DFT results

crystal  symmetry  system  method  volume [Å³/atom]  expt.
HgBa₂CuO₄  P4/mmm  +0.5% uniaxial strain along [100]  MACE-MPA-0 (machine-learned potential)  19  -
cubic PbZrO₃  -  started as Pmmm  r2SCAN+rVV10  14  PbZrO3 (Pbam): volume 14.25 Å³/atom (300 K, diffraction)
WVS₂Se₂  P3m1  at 1.5 GPa  PBE+D3(BJ)  18  -
Pb₃SSe₂  P3̄m1  -  MACE-MPA-0 (machine-learned potential)  29  -
ZrTi₂GeO₈  Cm  -  PET-OMat-S (machine-learned potential)  12  -
BaCdF₄  R3̄m  -  DFT-PBEsol  16  -
TaMo₃S₇Te  Cm  -0.5% biaxial strain in the (100) plane  r2SCAN+D3(BJ)  19  -
Ga₂Al₃P₂As₃  R3m  +2% uniaxial strain along [1-100]  MACE-MPA-0+D3(BJ) (machine-learned potential)  22  -
CdZn₂S₃  R3  -2% biaxial strain in the (0001) plane  PET-MAD-S 1.6 (machine-learned potential)  21  -
AuFeSe2  R3m  -  DFT-PBE  24  -
cubic perovskite SrSnO₃  -  -  DFT-PBE  14  SrSnO3 (Pnma): volume 13.13 Å³/atom (diffraction)
Mg₂Nd₅Ni₂In₂  Pbam  -  DFT-PBE  26  -
NiAg₁₁Sn₃Sb  Pm  -3% biaxial strain in the (100) plane  DFT-PBEsol  18  -
Mo3NbSe8  Pmm2  -  GFN1-xTB (tight binding)  19  -
PdAuAgBi  R3̄m  at 5 GPa  DFT-PBEsol  18  -
NaZnHCl₂  Pmmm  at 15 GPa  PET-OMat-S (machine-learned potential)  14  -
ordered CsCl₀.₂₅Br₀.₇₅  Cmmm  -1.5% biaxial strain in the (001) plane  DFT-PBE  40  -
ScInAlN₃  Cm  Cm order with 57% unlike pairs  DFT-PBE  13  -
Sn₂ZrGeO₈  Pmm2  -  AM05  11  -
La₂LuAlO₆  R3̄  -  SevenNet-0+D3(BJ) (machine-learned potential)  13  -
Pt₂CoNiSi₈  R3m  -  SevenNet-l3i5 (machine-learned potential)  14  -
hcp Al  P63/mmc  -  DFT-PBE  17  Al (Fm-3m): volume 16.60 Å³/atom (diffraction)
GeHf₃O₈  R3m  -  MACE-MPA-0 (machine-learned potential)  28  -
CsAu₃Se₂  P3̄m1  -0.75% biaxial strain in the (10-10) plane  MACE-MPA-0+D3(BJ) (machine-learned potential)  29  unstrained CsAu3Se2 (P-3m1): volume 29.64 Å³/atom (diffraction)
La₂BiSb₃  Aem2  -2% biaxial strain in the (001) plane  PET-MAD-S 1.6 (machine-learned potential)  31  -
YbTiWO6  P4mm  -  DFT-PBE  13  -
PtAg₅  P3̄m1  -  DFT-PBEsol  16  -
TiV₃O₈  P2/m  -  DFT-r2SCAN  10  -
Fe₃Pt₄Ni₅  Amm2  +3% biaxial strain in the (010) plane  PET-OMat-S (machine-learned potential)  13  -
GeSi₂N₄  Cc  -  GFN1-xTB (tight binding)  11  -
SrZn₂Si₂  Imm2  -  DFT-PBE  20  -
AgNbO₃  C2/m  -  PET-OMat-S+D3(BJ) (machine-learned potential)  16  AgNbO3 (Pbcm): volume 12.15 Å³/atom (292 K, diffraction)